DFT results

* CoO<sub>2</sub> (cobalt dioxide) (No. 12): r2SCAN+U volume per atom 10 Å^3/atom [measured: CoO2 (Cm): volume = 10.12 Å³/atom (diffraction)]
* K<sub>2</sub>Cd<sub>2</sub>W<sub>2</sub>Te<sub>4</sub>Br<sub>3</sub>Cl<sub>3</sub> (No. 143): r2SCAN+rVV10 magnetic moment 0.0 μB/atom
* NaTaO3 (R-3c): r2SCANh calculated E<sub>g</sub> 4.1 eV [measured: NaTaO3 (perovskite, Pnma): band gap = 4.0 eV (powder, solid-state synthesis at 850 °C)]
* FeAl<sub>2</sub>N<sub>3</sub> (No. 119): r2SCAN volume per atom 11 Å^3/atom
* BiVO<sub>3</sub> (No. 14), double counting: following, bands: r2scan, kelvin: 600, wavelength: 633: r2SCAN+DMFT at 600 K with no U on the anions, paramagnetic, from the conductivity under 0.5 eV (remark: as a metal, which may be false) DMFT plasma energy from the partial conductivity sum rule with a cutoff of 0.5 eV 0.49 eV
* Y<sub>6</sub>MgNi<sub>2</sub> (No. 71): r2SCAN Drude plasma frequency calculated with r2SCAN 1.63 eV, 300 K resistivity of 8-nm-wide square nanowires calculated with the r²SCAN functional 311.9 micro-ohm cm, phonon-limited resistivity at 77 K from the Ziman formula (r2SCAN) 66.19 micro-ohm cm, τ<sub>Drude</sub> (300 K, r2SCAN) 5.7 fs, relative temperature coefficient of the electron-phonon resistivity, d(ln ρ)/dT, at 300 K 0.345 % per K, resistivity anisotropy ρ<sub>max</sub>/ρ<sub>min</sub> (r2SCAN) 1.28
* La<sub>2</sub>Cu<sub>2</sub>O<sub>5</sub> (No. 33), temperature: 300: r2SCAN+U four-phonon scattering fraction for heat-carrying modes at 300 K from the Boltzmann transport equation with r2SCAN+U 4.0 %, Λ<sub>50</sub> (r2SCAN+U phonon BTE, 300 K) 74.7 nm
* K<sub>8</sub>ScS<sub>4</sub> (No. 216): r2SCAN+rVV10 (remark: only rough, in a semimetal) ratio of the second-largest to the largest principal plasma energy 1
* ScGaAlN3 (Cc): r2SCAN (remark: without LO-TO splitting) highest optical phonon frequency at Γ 710 1/cm
* Ni<sub>2</sub>Al<sub>2</sub>GeSi (No. 62), compare: mixture: LDA DFT-LDA atomic volume 13.73 Å^3/atom, E<sub>f</sub> (LDA) -0.528 eV per atom
* ordered Sb<sub>2</sub>Te<sub>0.5</sub>Se<sub>2.5</sub> (No. 160): r2SCAN+rVV10 formation energy per atom -0.2 eV per atom
* CsAuP (Cmce): r2SCAN+rVV10 volume per atom 30 Å^3/atom
* CsLaNi<sub>4</sub>P<sub>4</sub> (No. 129): r2SCAN K<sub>0</sub> 67 GPa
* Ba<sub>3</sub>Sn<sub>2</sub>O<sub>5</sub>S<sub>2</sub> (No. 199): HSE06 calculated direct band gap 1.94 eV
* NaMo<sub>3</sub>O<sub>8</sub> (No. 38): r2SCAN volume per atom 12 Å^3/atom
* TlTbF<sub>4</sub> (No. 156): r2SCAN formation energy per atom -3.6 eV per atom
* Hf<sub>2</sub>N (dihafnium nitride) (No. 136), (110)-oriented surface: r2SCAN E<sub>surf</sub> 2.4 J/m2
* luzonite-type In<sub>0.75</sub>Ga<sub>0.25</sub>As (No. 215): r2SCAN+rVV10 magnetic moment 0.0 μB/atom
* Ge(SeO<sub>4</sub>)<sub>2</sub> (No. 147): r2SCAN+D4 volume per atom 13 Å^3/atom
* GeTe<sub>2</sub> (germanium ditelluride) (No. 14): r2SCAN magnetic moment 0.0 μB/atom
* NaMn<sub>2</sub>Ge<sub>2</sub> (No. 139): phonons alone in PBEsol, with the spins held in order, at 300 K electron-phonon resistivity ρ<sub>e</sub>-ph at T = 300 K 47.11 micro-ohm cm, electron MFP for e-ph scattering ℓ<sub>e</sub>-ph(300 K) 5.6 nm
* AgCuZnSiTe<sub>4</sub> (No. 82), temperature: 900, bands: hse06, carriers: holes, doping: 19: perturbation theory (r2SCAN) ε<sub>∞</sub> (AMSET input) 10.0
* BaAgSb (No. 194), temperature: 900, bands: hse06, carriers: holes, doping: 19: r2SCAN's bands fitted to HSE06's (with spin-orbit coupling) electronic band gap used (HSE06 hybrid functional, spin-orbit effects included) 0.36 eV
* Zn<sub>2</sub>BeO<sub>3</sub> (No. 44): HSE06 calculated E<sub>g</sub> 3.6 eV